Compound & Space group & System & Method & Remark & Calculated bandgap [eV] & expt. \\
\hline
NiClI & No. 160 & isolated sheet, 3-layer slab & optB88-vdW & - & 0.00 & - \\
BP & No. 194 & isolated sheet, 3-layer slab & DFT-HSE06 & - & 0.56 & bulk BP (F-43m): band gap = 2.0 eV (298 K) \\
hexagonal-diamond Ge & P63/mmc & (0001) surface, 10.1 Å film, hydrogen-capped & DFT-PBEsol & - & 0.15 & - \\
TiTaSiGe & Pmmn & - & DFT-PBEsol & - & 0.00 & - \\
B3 AlAs(110) & - & 16.1 Å slab & DFT-HSE06 & - & 1.68 & bulk AlAs (F-43m): band gap = 2.2 eV (0 K) \\
GeO$_{2}$ & No. 96 & - & HSE06@PBE & - & 4.91 & GeO2 (rutile, P42/mnm): optical gap = 5.35 eV (direct-allowed transition) \\
Sn$_{8}$Ge$_{4}$PbSi$_{3}$ & No. 156 & - & DFT-r2SCAN & - & 0.00 & - \\
SnPtS$_{2}$Se$_{2}$ & No. 10 & isolated sheet, 1-layer & LDA (VWN) & - & 1.10 & - \\
InGaAlSb$_{3}$ & No. 8 & - & DFT-PBEsol & doubtful: the gap is so narrow that the bands may be crossed or inverted & 0.11 & - \\
α-Fe(110) & - & 6.0 Å slab & DFT-PBE & - & 0.00 & bulk Fe (Im-3m): band gap = 0 eV (a metal, no gap) \\
In2SeS & Cm & sheet, 2 layers & PBE+D3(BJ) & - & 1.19 & - \\
Ta$_{2}$Co(101) & No. 140 & 3.9 Å slab & DFT-PBE & - & 0.00 & bulk Ta2Co (C16, I4/mcm): band gap = 0 eV (a metal, no gap) \\
K$_{2}$AuP & No. 63 & - & DFT-HSE06 & - & 1.53 & - \\
cotunnite (PbCl$_{2}$) & - & (010)-oriented surface, 4.5 Å slab & HSE06@PBE & - & 4.13 & bulk PbCl2 (orthorhombic, Pnma): band gap = 4.86 eV (5 K, from n=1 and n=2 excitons, assumed hydrogenic, exciton series) \\
Ti$_{2}$Nb$_{3}$CN$_{4}$(010) & No. 71 & 8.6 Å slab & DFT-PBE & - & 0.00 & - \\
Cd$_{4}$S$_{2}$SeTe(010) & No. 8 & 8.6 Å slab & DFT-PBEsol & - & 1.55 & - \\
hexagonal InGaO3 & P63/mmc & (10-10) surface, 11.5 Å film & DFT-HSE06 & - & 2.53 & bulk InGaO3 (β-Ga2O3 type, C2/m): band gap = 3.3 eV (approximate) \\
HfSiO4 & F-43m & (110) surface, 11.7 Å film & PBE0@PBE & - & 3.39 & bulk HfSiO4 (amorphous): band gap = 6.0 eV \\
β-CsPbI$_{3}$ & - & - & PBE0 & - & 2.88 & - \\
Ru$_{2}$GeSi & No. 123 & - & rVV10 & - & 0.00 & RuSi0.5Ge0.5 (alloy, P213): band gap = 0.2 eV (electrical transport) \\
MnP-type NiGe(100) & - & 7.9 Å slab & DFT-PBEsol & - & 0.00 & - \\
HfZr$_{2}$Si$_{3}$O$_{12}$ & No. 3 & - & DFT-r2SCAN & - & 5.36 & - \\
Si5GeP6 & - & sheet & PBEsol+D3 & - & 1.76 & - \\
Sn$_{4}$C$_{3}$Ge(11-20) & No. 156 & 7.5 Å slab & DFT-PBE & - & 0.34 & - \\